Simulation summary

CdHg₂Zn₂Te₅(100) slab (I-4m2, no. 119), 4.5 Å film by r2SCAN -> calculated smallest direct gap 1.786 eV
MgB4 (Pnma) by PBEsol -> volume 8.8 Å³/atom; vs measured: volume 9.04 Å³/atom (diffraction)
Pb₈S₅Se₃ (Pmm2, no. 25), V(Se)× center (site 1 of 3), 32-atom cell by vdW-DF-cx -> calculated gap between filled and empty levels 0.000 eV
MgScAg₁₀ (Imm2, no. 44) by SevenNet-l3i5 (machine-learned potential) -> bulk modulus 84 GPa
Hf2Ta2C3N (Pmmm), neutral Hf vacancy (next to 6 C), 32-atom cell by r2SCAN -> density of states within about 0.4 eV of the Fermi level 0.197 states/eV per atom
NbPd₇ (Fmmm, no. 69) by N12 (remark: doubtful) -> density of states within about 0.4 eV of the Fermi level 0.660 states/eV per atom
Na2NbF6 (P42/mnm), Sn substituting for Nb, 1 in 4 by r2SCAN+D3(BJ)-ATM -> substitution energy 1.75 eV
MgY2GeO6 (R-3), neutral Mg vacancy, 40-atom cell by DSH -> calculated widest gap near the Fermi level 5.394 eV, calculated gap between filled and empty levels 1.629 eV, net spin moment of the cell 2 μB, largest spin moment on one atom 0.694 μB
CaLaAgSe₃ (P2₁/m, no. 11) by HSE06 -> calculated widest gap near the Fermi level 1.617 eV, calculated gap between filled and empty levels 1.617 eV
Ba2PtAl (R3m), (11-20) surface, 8.9 Å film by HSEsol -> density of states within about 0.2 eV of the Fermi level 0.554 states/eV per atom
Sc₂S₃ (R-3c, no. 167), In(Sc) center, 1 in 16 by HSE06 -> calculated widest gap near the Fermi level 2.390 eV, calculated gap between filled and empty levels 2.390 eV; vs measured: undoped Sc2S3 (Fddd): band gap 2.8 eV
Pb₄SeS₃ (Cmmm, no. 65) by PBEsol (remark: doubtful: the gap is so narrow that the bands may be crossed or inverted) -> calculated band gap 0.12 eV